First-principles data

SbSe₂, two-dimensional structure
functional: r2SCAN
computed widest DOS gap near the Fermi level E_F: 1.312 eV
computed energy gap between occupied and unoccupied states: 1.312 eV

WO3 (P4/nmm), Hf substituting for W, 1 in 8
functional: HSE06
computed widest DOS gap near the Fermi level E_F: 2.216 eV
computed energy gap between occupied and unoccupied states: 0.000 eV
measured: undoped WO3 (P21/c): band gap = 2.76 eV

monoclinic Mo₂WS₆ (Cm, No. 8), point defect V_S× (site 2 of 4), periodic cell with 36 atoms
functional: r2SCAN+D3(BJ)-ATM
computed widest DOS gap near the Fermi level E_F: 0.538 eV
computed energy gap between occupied and unoccupied states: 0.538 eV

Cu2CrGaO4 (C2/m)
functional: DD-r2SCANH
computed widest DOS gap near the Fermi level E_F: 2.888 eV
computed energy gap between occupied and unoccupied states: 2.888 eV
largest local magnetic moment (spin contribution): 2.603 Bohr magnetons
measured: CuGa0.5Cr0.5O2 (alloy, rhombohedral delafossite, R-3m): optical gap = 3.2 eV (film, 10 K, UV-Vis transmittance)